Simulation summary

tetragonal BaTiO3 (space group P4mm)
functional: HSE06
volume: 12.9 Å³ per atom
measured: volume 12.86 Å³/atom (diffraction)

BaSn2O3 (space group C2/c), under an applied pressure of 1 GPa
functional: HSE06
volume: 20.5 Å³ per atom

Sr2Zn2As3 (space group C2/m), under biaxial strain of -3.6% in the (001) plane
functional: PET-OMAD-S (machine-learned potential)
volume: 22.3 Å³ per atom
measured: unstrained Sr2Zn2As3 (C2/m): volume 23.86 Å³/atom (173 K, diffraction)

rhombohedral S (space group R-3), under biaxial strain of -2.25% in the (11-20) plane
functional: rev-vdW-DF2
computed band gap: 1.68 eV
measured: unstrained S (Fddd): band gap 2.5 eV